Calculated properties

Calculations on InGaCdO4 (R3m, #160) ([1-100]–[11-20] shear strain: +2.25%) with GGA-PBE (remark: doubtful: differences from other cells or methods may come from unequal k-meshes, smearings or other settings) yield a conduction-band effective mass of 0.13 m_e. With SevenNet-0+D3(BJ) (machine-learned potential), we obtain for ScCu2InO4 (C2/m, #12) a V/N of 13.4 Å^3/atom. Calculations on NiPt5GeSi5 (Pm, #6) with r²SCAN yield a near-Fermi-level density of states (DOS, window half-width ≈ 0.4 eV) of 0.202 states/eV per atom. Experiment gives Te (P3121) a volume of 34.00 Å³/atom (diffraction). With PET-MAD-S 1.6 (machine-learned potential), we obtain for Te (P4/mmm) a V/N of 32.4 Å^3/atom. Calculations on arsenic(III) sulfide (C2/m, #12) with r²SCAN+rVV10 (remark: without LO-TO splitting) yield a highest-frequency Γ mode without LO–TO splitting of 355 1/cm. Calculations on TaHfSe4 (P2/m, #10) ([010]–[001] shear strain: +2.25%) with PBE+D3(BJ) yield a near-Fermi-level density of states (DOS, window half-width ≈ 0.2 eV) of 0.355 states/eV per atom, an E_strain of 1.903 meV/atom and a shear stress of 1.210 GPa. With GGA-PBEsol, we obtain for GeSi2O6 (C2, #5) a V/N of 13.0 Å^3/atom. Calculations on ZrTaC2 (P4/mmm) with r²SCAN (remark: without LO-TO splitting) yield a highest-frequency Γ mode without LO–TO splitting of 620 1/cm. With DFT-LDA, we obtain for Ru11Ir (Pmm2) a near-Fermi-level density of states (DOS, window half-width ≈ 0.4 eV) of 0.842 states/eV per atom. Calculations on NiAg2In (P3m1) with GGA-PBEsol yield a formation energy per atom of 0.14 eV/atom. Calculations on BC8 silicon (+2% biaxial strain parallel to (001)) with RPBE yield a frequency of the lowest Γ-point optical mode (negative values denote imaginary frequencies) of 158.1 1/cm. Calculations on NiPt3Pd2Au2 (Fmm2, #42) (+2.25% biaxial strain parallel to (010)) with GGA-PBE yield a lattice parameter along the a axis of 5.660 Å, a b-axis lattice constant of 9.194 Å, a cell parameter along the c axis of 9.855 Å, a density of 16.20 g/cm³, an average nearest-neighbour interatomic distance of 2.768 Å and a shortest bond length from Ni to its first coordination sphere of 2.726 Å.